{"formula": "hexagonal HfPdBi", "sg": "#189", "xc": "r²SCAN", "mean atomic volume [Å³/atom]": 21}
{"formula": "cubic Nb₂TaMo", "sg": "#225", "xc": "PET-OMat-S (machine-learned potential)", "mean atomic volume [Å³/atom]": 18}
{"formula": "trigonal MgYCuP₂", "sg": "#156", "xc": "HSE06", "mean atomic volume [Å³/atom]": 19}
{"formula": "tetragonal BaLaSb", "sg": "#139", "xc": "r2SCAN+SOC", "mean atomic volume [Å³/atom]": 39}
{"formula": "orthorhombic Pd₄AgHg₂", "sg": "#71", "xc": "PBEsol", "mean atomic volume [Å³/atom]": 16}
{"formula": "L12 TiAl₃", "xc": "r²SCAN", "mean atomic volume [Å³/atom]": 15}
{"formula": "cubic Pt₃In₈Ga", "sg": "#221", "xc": "PBEsol", "mean atomic volume [Å³/atom]": 22}
{"formula": "rhombohedral CuInSn", "sg": "#166", "xc": "r²SCAN", "mean atomic volume [Å³/atom]": 21}
{"formula": "LaTi2Rh2", "sg": "I4/mmm", "xc": "PET-OMAD-S (machine-learned potential)", "mean atomic volume [Å³/atom]": 19}
{"formula": "orthorhombic Cu₃AsS₂Se₂", "sg": "#42", "xc": "SOGGA", "mean atomic volume [Å³/atom]": 19}
{"formula": "Nb2Co3Ir3", "sg": "Fmmm", "xc": "r2SCAN+rVV10", "mean atomic volume [Å³/atom]": 13}
{"formula": "cubic TiNi₂Al", "sg": "#225", "xc": "EAM (force field)", "mean atomic volume [Å³/atom]": 14}
{"formula": "rhombohedral NdOF", "sg": "#166", "xc": "MACE-MPA-0 (machine-learned potential)", "mean atomic volume [Å³/atom]": 15, "measured": "volume = 14.74 Å³/atom (diffraction)"}
{"formula": "rhombohedral RaSnF₆", "sg": "#148", "xc": "PBEsol", "mean atomic volume [Å³/atom]": 15}
{"formula": "monoclinic ordered Hg₀.₂Zn₀.₈S₀.₂Te₀.₈", "sg": "#8", "xc": "r²SCAN", "mean atomic volume [Å³/atom]": 28}
{"formula": "rhombohedral V₂Mn₃CoSi₂", "sg": "#160", "xc": "PBEsol", "mean atomic volume [Å³/atom]": 11}
{"formula": "orthorhombic HfSnO₄", "sg": "#30", "xc": "HSE06", "mean atomic volume [Å³/atom]": 12}
{"formula": "UN2", "sg": "Fm-3m", "xc": "LDA+SOC", "mean atomic volume [Å³/atom]": 12, "measured": "volume = 12.48 Å³/atom (diffraction)"}
{"formula": "cubic CsBH₄", "sg": "#216", "xc": "LDA", "mean atomic volume [Å³/atom]": 15}
{"formula": "marcasite-type NiSe2", "sg": "Pnnm", "xc": "MACE-MPA-0 (machine-learned potential)", "mean atomic volume [Å³/atom]": 18, "measured": "NiSe2 (Pa-3): volume = 17.65 Å³/atom (diffraction)"}
{"formula": "monoclinic Si₂PN", "sg": "#10", "xc": "PET-MAD-S 1.6 (machine-learned potential)", "mean atomic volume [Å³/atom]": 16}
{"formula": "monoclinic Pb₂CdSSe₂", "sg": "#5", "xc": "HSE06", "mean atomic volume [Å³/atom]": 26}
{"formula": "orthorhombic Li₅AgCu", "sg": "#44", "xc": "PET-OMat-S (machine-learned potential)", "mean atomic volume [Å³/atom]": 16}
{"formula": "orthorhombic ordered Cs₀.₂₅Rb₀.₇₅CO", "sg": "#38", "xc": "r²SCAN", "mean atomic volume [Å³/atom]": 19}
{"formula": "orthorhombic La₂Hf", "sg": "#71", "xc": "PBEsol", "mean atomic volume [Å³/atom]": 28}
{"formula": "rhombohedral Sb₃Te₂", "sg": "#166", "xc": "PBEsol", "mean atomic volume [Å³/atom]": 30}
{"formula": "hexagonal K₂NaBi", "sg": "#194", "xc": "PET-OMAD-S (machine-learned potential)", "mean atomic volume [Å³/atom]": 39}
{"formula": "cubic CoAl", "sg": "#198", "xc": "PBEsol", "mean atomic volume [Å³/atom]": 12}
{"formula": "monoclinic ordered Mg₀.₂₅Cd₀.₅Zn₀.₂₅Te₀.₂₅S₀.₇₅", "sg": "#8", "xc": "LDA", "mean atomic volume [Å³/atom]": 24}
{"formula": "orthorhombic PbSbO₂I", "sg": "#63", "xc": "HSE06", "mean atomic volume [Å³/atom]": 22}
{"formula": "orthorhombic ordered Sr₂InAu₃Sn₁.₅Ge₂.₅", "sg": "#42", "xc": "HSE06", "mean atomic volume [Å³/atom]": 23}
{"formula": "orthorhombic NaFeF₃", "sg": "#62", "xc": "HSE06", "mean atomic volume [Å³/atom]": 12, "measured": "NaFeF3 (Cmcm): volume = 11.95 Å³/atom (300 K, diffraction)"}